Benchmark for CaIrF6·2H2O (P21/c)

Volume: calculated: DFT (r2SCAN) 10.7 Å³/atom | expt.: 10.93 Å³/atom (296 K, diffraction)